| formula | space group | system | functional | remark | V/N [Å³/atom] | lab value |
|---|---|---|---|---|---|---|
| GeSi8C | R3m | - | GFN1-xTB (tight binding) | - | 20 | - |
| RbKAuAs | P21/m | -0.75% biaxial strain in the (010) plane | DFT-r2SCAN | - | 31 | - |
| MnRu2Sb | R-3m | - | DFT-PBEsol | - | 15 | - |
| PbSn4Se5 | R-3m | - | DFT-r2SCAN | - | 28 | - |
| K2Na2MgZn3P4 | Fmm2 | - | DFT-PBEsol | - | 21 | - |
| LaInO3 | P63/mmc | - | DFT-PBEsol | - | 15 | LaInO3 (Pnma): volume = 13.97 Å³/atom (295 K, diffraction) |
| Li3N | Pm-3m | - | BEEF-vdW | - | 14 | Li3N (P6/mmm): volume = 11.36 Å³/atom (diffraction) |
| GaSF | R3m | - | rVV10 | - | 19 | - |
| Be2HgZnS4 | P3m1 | - | DFT-HSE06 | - | 18 | - |
| TaHfInC | P-3m1 | - | DFT-HSE06 | - | 16 | - |
| Sn3Si5GeC3 | Cm | - | DFT-PBEsol | - | 18 | - |
| TaW2Mo | Pm | - | DFT-r2SCAN | - | 16 | - |
| Sc5SbAs4 | Immm | - | DFT-r2SCAN | - | 21 | - |
| InGeTe2 | R-3m | -1.5% (0001) biaxial strain | DFT-r2SCAN | - | 28 | - |
| TiAl3-type TaPd3 | - | +3.6% [100] uniaxial strain | DFT (LDA) | - | 15 | unstrained TaPd3 (I4/mmm): volume = 15.01 Å³/atom (diffraction) |
| Ru2NiAl2 | I4mm | - | r²SCAN+rVV10 | - | 13 | - |
| LaHfPd2Ga2 | P-3m1 | - | DFT-r2SCAN | - | 20 | - |
| L12 Pt3Ag | - | +1.6% [001] uniaxial strain | DFT-HSE06 | - | 16 | unstrained Pt3Ag (Pm-3m): volume = 14.83 Å³/atom (diffraction) |
| CsBr | P63/mmc | - | WC | - | 46 | - |
| TiAuZn2 | Fm-3m | - | HSEsol+SOC | - | 15 | - |
| Au2HgSiS2Se2 | Fmm2 | - | WC | - | 24 | - |
| K4Na2PAs | P-6m2 | - | HISS | - | 31 | - |
| In2GaAlN4 | P-42m | -2% (001) biaxial strain | DFT-PBEsol | - | 13 | - |
| KHI2 | R-3m | - | vdW-DF2 | doubtful: it relaxed to a cell whose proportions differ from the given one's by over 8% | 45 | - |